Calculations on Cd2Si3Se8 (#81) with HSE06 yield a calculated Eg (direct) of 2.81 eV.

With HSE06, we obtain for chalcopyrite zinc germanium nitride a calculated Eg (direct) of 3.02 eV, a calculated SOC-corrected band gap of 3.02 eV, a ρ of 6.08 g/cm^3 and a formation energy ΔEcp relative to the most competing phases of 9 meV per atom. In the lab, ZnGeN2 (Pna21) shows a band gap of 3.4 eV (direct) and a band gap of 3.2 eV (powder, diffuse reflectance at room temperature).

Calculations on Si15As11 (#10) with r2SCAN yield a formation energy per atom of -0.08 eV atom⁻¹.

With r2SCAN, we obtain for Pr2Fe2O3S2 (#139) a volume per atom of 16.0 Å3/atom.

With G0W0@r2SCAN, we obtain for W4GeSi7 (P4mm) (start: r²SCAN) an inelastic lifetime τ of 2 eV electrons in the G0W0 approximation of 20.5 fs, a single-shot GW inelastic MFP of excited electrons at 2 eV of 12.1 nm, a hot-hole lifetime at 2 eV (G0W0) of 20.9 fs, a hot-hole inelastic mean free path λh at 2 eV from one-shot GW of 9.7 nm and a single-shot GW inelastic MFP of excited electrons at 5 eV of 3.0 nm.

Calculations on the (20-1) surface of ScTi(BO3)2 (P21/c) with r2SCAN yield a specific surface energy of 1.19 J/m2.

With a model fitted to full electron-phonon transport (PBEsol, on bands fitted to HSE06's), we obtain for LiAlC (#216) (carriers: electrons) an n-type PF_max of 59 μW/(cm K²).

Calculations on WO3 (tungsten trioxide) (#168) (temperature: 300) with HSE06 yield a largest eigenvalue of the κl tensor at 300 K (HSE06 + BTE) of 10.27 W/(m·K), an average lattice thermal conductivity without isotope scattering at 300 K from the Boltzmann transport equation using HSE06 of 5.95 W/(m·K), a fraction of the scattering of heat-carrying phonons arising from four-phonon (4ph) processes in an HSE06 Boltzmann transport calculation at 300 K of 5.4 %, a phonon MFP at 50% of cumulative κL at 300 K from the HSE06 Boltzmann transport equation of 18.9 nm, an a-axis lattice thermal conductivity at 300 K (BTE, HSE06) of 3.75 W/(m·K) and a κL along b at 300 K (BTE, HSE06) of 3.75 W/(m·K).

Calculations on SrTa2O6 (strontium metatantalate) (#123) (carriers: electrons) with HSE06 with spin-orbit coupling where it matters, over all directions yield a CBM effective mass of 0.44 m_0.

Calculations on PbYBi3Si3O13 (#173) with r2SCAN yield a bulk modulus of 82 GPa.

Calculations on the Na4YSb3Se8 (01-12) surface (#166) with r2SCAN yield a specific surface energy of 0.30 J/m2.

Calculations on In6HfS8 (#225) with r2SCAN+rVV10 yield a ρ of 5.45 g/cm^3, a formation energy ΔEcp relative to the most competing phases of 132 meV per atom, an E_coh of 3.94 eV atom⁻¹ and a D(EF) of 0.51 per eV per atom.

With r2SCAN, we obtain for In2Ga3O6N (#186) (temperature: 300) a lattice thermal conductivity along the most conductive direction at 300 K (BTE, r2SCAN) of 23.04 W/(m·K), a directionally averaged lattice thermal conductivity κl at 300 K for a monoisotopic composition (Peierls–Boltzmann equation, r2SCAN) of 20.64 W/(m·K), a four-phonon scattering rate of heat-carrying phonons normalized to their total rate at 300 K (Boltzmann equation, r2SCAN functional) of 3.7 %, a phonon mean free path at which the normalized cumulative κL reaches 0.5 (BTE with r2SCAN, T = 300 K) of 108.7 nm, an a-axis lattice thermal conductivity at 300 K (r2SCAN, phonon BTE) of 23.04 W/(m·K) and a b-axis lattice thermal conductivity at 300 K from the Boltzmann transport equation with r2SCAN of 23.04 W/(m·K).

Calculations on Li2BaS2 (#139) with HSE06 yield a calculated energy gap of 2.93 eV.

Calculations on MnSi3P5 (#1) with r2SCAN yield a static dielectric constant κ of 21.8.

Calculations on the LaNiH4 (100) surface (#63) (NM calculation) with r2SCAN yield a vacuum work function of 2.66 eV.